DFT results

compound; space group; theory; result; experiment
LaScGe₃; P6₃/mmc; r²SCAN; "interband ε2 (3 eV) 16; interband ε2 (5 eV) 8.7"; -
tetragonal LiMnO₂; I4₁/amd; r2SCAN+U; volume 9.2 Å³ per atom; volume 9.22 Å³/atom (diffraction)
Rb3La2InS6; C2/m; r2SCAN+rVV10; distance to the next valence band 0.00 eV; -
K₄CuV₅O₁₅Cl; P4; r²SCAN; "gap slope with pressure -143 meV/GPa; calculated gap slope with log volume 4.51 eV; calculated least direct gap slope with log volume 4.43 eV; hydrostatic bulk modulus 31.6 GPa"; -
Tl₂CrPaS₄; P2/m; r²SCAN; "electrons per atom (filled shells, Tl 6s) 1.8; band centre from the Fermi level (filled shells, Tl 6s) -5.91 eV; electrons per atom (filled shells, Tl 6p) 1.0; electrons per atom (filled shells, Cr 3d) 4.7; band centre from the Fermi level (filled shells, Cr 3d) -2.36 eV; electrons per atom (filled shells, Pa 6d) 2.5"; -
NiPdSi₂; Pmc2₁; r²SCAN; "plasma frequency 5.11 eV; rms Fermi velocity 7.33 ×10⁵ m/s; resistivity times mean free path 14.2 ×10⁻¹⁶ Ω m²; lowest plasma frequency 4.35 eV; highest plasma frequency 5.82 eV; resistivity times mean free path along best axis 10.8 ×10⁻¹⁶ Ω m²"; -
Na₆AtBr₅; C2/m; r2SCAN+SOC; r2SCAN gap with the coupling 3.64 eV; -
Co3Ir5; C2/c; r²SCAN; states at the Fermi level 0.89 per eV per atom; -